{"formula": "MgPb2Se3", "sg": "Immm, no. 71", "case": "+3% biaxial strain in the (001) plane", "xc": "EV93", "hole effective mass m_h* harmonically averaged over directions [m0]": 0.247}
{"formula": "BeHg3S4", "sg": "P-43m", "xc": "BLYP", "lowest optical phonon frequency at Γ (imaginary shown as negative) [1/cm]": 28.24}
{"formula": "Sn2Li2Te3", "sg": "P21/c, no. 14", "xc": "DFT (PBEsol)", "heat of formation [eV atom⁻¹]": -0.5}
{"formula": "SrNa4Te2F2", "sg": "P4/mmm, no. 123", "xc": "SevenNet-0+D3(BJ) (machine-learned potential)", "volume per atom [Å³ per atom]": 31}
{"formula": "Pt6HfGe6", "sg": "P6/mmm, no. 191", "xc": "hybrid DFT (HSE06)", "remark": "doubtful: it includes the strain energy of another functional's geometry", "heat of formation [eV atom⁻¹]": -0.3}
{"formula": "Nb2Ru5", "sg": "R-3m", "xc": "hybrid DFT (HSE06)", "heat of formation [eV atom⁻¹]": 0.2}
{"formula": "double perovskite Ba2MoNiO6", "sg": "Fm-3m", "xc": "DD-PBE0", "remark": "not the ground state", "largest atomic spin magnetic moment [μB]": 1.674, "observed": "ordered moment = 2.04 μB (for Ni, by neutron diffraction, on a powder)"}
{"formula": "ordered In0.75Al0.25As0.5Sb0.5", "sg": "P-4m2, no. 115", "case": "+1.2% uniaxial strain along [100]", "xc": "DFT (r2SCAN)", "lattice parameter c [Å]": 12.32, "crystal density [g/cc]": 5.258, "average nearest-neighbor distance [Å]": 2.667, "shortest In–neighbor distance in the first coordination shell [Å]": 2.674, "longest center-to-vertex distance in the In coordination polyhedron [Å]": 2.801, "mean transverse strain ε_trans [%]": -0.333}